| Crystal | Space group | System | expt. | Method | Remark | Volume [A^3/atom] |
|---|---|---|---|---|---|---|
| cubic BaZrO3 | Pm-3m | -1.2% uniaxial strain along [111] | unstrained BaZrO3 (Pm-3m): volume 14.73 Å³/atom (diffraction) | PET-MAD-S 1.6 (machine-learned potential) | - | 15 |
| Mn4 Nb5 P4 | No. 87 | - | - | PBE | - | 14 |
| O3 Pb1 V1 | No. 99 | under biaxial strain of +0.75% in the (001) plane | unstrained O3 Pb1 V1 (P4mm): volume 13.53 Å³/atom (300 K, diffraction) | CHGNet 0.3.0 (machine-learned potential) | doubtful: it relaxed to a cell whose proportions differ from the given one's by over 8% | 15 |
| ordered Mg0.375Zn0.625S0.125Se0.875 | No. 6 | under biaxial strain of -3% in the (010) plane | - | PET-OMat-S (machine-learned potential) | - | 24 |
| diindium trioxide | No. 60 | under biaxial strain of -0.5% in the (100) plane | unstrained In2O3 (R-3c): volume 12.61 Å³/atom (diffraction) | PET-MAD-S 1.6 (machine-learned potential) | - | 12 |
| Ca1 H6 K1 Lu1 | No. 187 | - | - | PBEsol | - | 11 |
| ordered Sn0.5Ge0.5 | No. 216 | - | - | CHGNet 0.3.0 (machine-learned potential) | - | 30 |
| aluminum(III) oxide | No. 160 | under biaxial strain of -2% in the (0001) plane | unstrained Al2O3 (R-3c): volume 8.47 Å³/atom (diffraction) | rigid-ion Morse (force field) | - | 9 |
| Cl1 In1 Na1 P1 | No. 10 | external pressure of 3 GPa | - | PBEsol | - | 21 |
| Al3 Cu3 Ru2 | No. 187 | - | - | PBEsol | - | 14 |
| Co1 Mg1 Nb1 O4 | No. 91 | - | - | PBE+U | - | 12 |
| Ca1 F4 Pb1 | No. 166 | - | - | PBEsol | - | 15 |